When TlSbF4 (space group C2, no. 5) ((001) biaxial strain, ε = +1%) is calculated with PBEsol (remark: doubtful: it relaxed to a cell whose proportions differ from the given one's by over 8%; without LO-TO splitting), the top zone-centre optical mode is 478 cm⁻¹. We ran MACE-MPA-0 (machine-learned potential) on 4H-Ag (remark: without LO-TO splitting) and found that its top zone-centre optical mode is 146 cm⁻¹. When Ta6CN2 (space group P312, no. 149) is calculated with HSE06 (remark: without LO-TO splitting), the top zone-centre optical mode is 705 cm⁻¹. When Sc2PBi (space group P63/mmc, no. 194) (P = 2 GPa) is calculated with r2SCAN (remark: without LO-TO splitting), the top zone-centre optical mode is 312 cm⁻¹. When Cd5OTe4 (space group I-4m2, no. 119) is calculated with HSE06 (remark: without LO-TO splitting), the top zone-centre optical mode is 268 cm⁻¹. We ran HSE06 on CaBiSe3 (space group C2/m) (remark: without LO-TO splitting) and found that its top zone-centre optical mode is 234 cm⁻¹. We ran r2SCAN on InGa6P4Sb3 (space group Cm) (on the lattice of InGa6As4Sb3) (remark: without LO-TO splitting) and found that its top zone-centre optical mode is 327 cm⁻¹. We ran PET-MAD-S 1.6 (machine-learned potential) on BaLu3 (space group P4/mmm, no. 123) (remark: without LO-TO splitting) and found that its top zone-centre optical mode is 112 cm⁻¹. We ran r2SCAN+D3(BJ) on Pt3S2Se4 (space group P-3m1, no. 164) (remark: without LO-TO splitting) and found that its top zone-centre optical mode is 328 cm⁻¹. We ran PBEsol on B27 TiSi (remark: without LO-TO splitting) and found that its top zone-centre optical mode is 465 cm⁻¹. When Na4ZnAs2 (space group R-3m) (-2.4% biaxial strain in the (0001) plane, other dimensions held) is calculated with r2SCAN (remark: without LO-TO splitting), the top zone-centre optical mode is 341 cm⁻¹. When ordered CaGa1.5Al0.5 (space group Cm, no. 8) is calculated with PET-OMAD-S (machine-learned potential) (remark: without LO-TO splitting), the top zone-centre optical mode is 287 cm⁻¹. We ran PBEsol on LaCu2InO4 (space group P-3m1, no. 164) ((0001) biaxial strain, ε = +1.5%) (remark: without LO-TO splitting) and found that its top zone-centre optical mode is 701 cm⁻¹. When Li2TiCl6 (space group R-3) (on the lattice of Li2HfCl6) is calculated with HSE06+D3 (remark: without LO-TO splitting), the top zone-centre optical mode is 380 cm⁻¹. When HfRh (space group Cmcm, no. 63) is calculated with PET-OMat-S (machine-learned potential) (remark: without LO-TO splitting), the top zone-centre optical mode is 183 cm⁻¹. We ran PBEsol on Ti2SiSb3 (space group P-4m2) (remark: without LO-TO splitting) and found that its top zone-centre optical mode is 324 cm⁻¹. Experimentally, WS2 (P63/mmc) has a highest zone-centre phonon of 438 cm⁻¹ (at 300 K, by infrared reflectance, on a pressed pellet). When 2H-WS2 (space group P63/mmc, no. 194) (applied [11-20]–[0001] shear of +2.25%) is calculated with GFN1-xTB (tight binding) (remark: doubtful: it relaxed to a cell whose proportions differ from the given one's by over 8%; without LO-TO splitting), the top zone-centre optical mode is 450 cm⁻¹. We ran PET-MAD-S 1.6 (machine-learned potential) on HgAlTlSnBr4 (space group Cm, no. 8) (remark: without LO-TO splitting) and found that its top zone-centre optical mode is 187 cm⁻¹. When MgCdHg3Se5 (space group R3m, no. 160) is calculated with PET-OMat-S (machine-learned potential) (remark: without LO-TO splitting), the top zone-centre optical mode is 272 cm⁻¹. When LaAgCdSb2 (space group P3m1, no. 156) (applied [11-20]–[1-100] shear of +4.5%) is calculated with HSE06 (remark: without LO-TO splitting), the top zone-centre optical mode is 143 cm⁻¹. When Co4P4SeS3 (space group R3, no. 146) ((10-10) biaxial strain, ε = -1.2%) is calculated with r2SCAN (remark: without LO-TO splitting), the top zone-centre optical mode is 481 cm⁻¹. We ran Stillinger-Weber (force field) on ordered HgS0.2Se0.8 (space group I-4m2, no. 119) (remark: without LO-TO splitting) and found that its top zone-centre optical mode is 336 cm⁻¹. When RbAu (space group Fm-3m, no. 225) (in the CsAu lattice) is calculated with LDA (remark: without LO-TO splitting), the top zone-centre optical mode is 62 cm⁻¹. We ran r2SCAN on Na2ThP2 (space group P-3m1, no. 164) ([0001] axis strained uniaxially by +1.5%) (remark: without LO-TO splitting) and found that its top zone-centre optical mode is 268 cm⁻¹.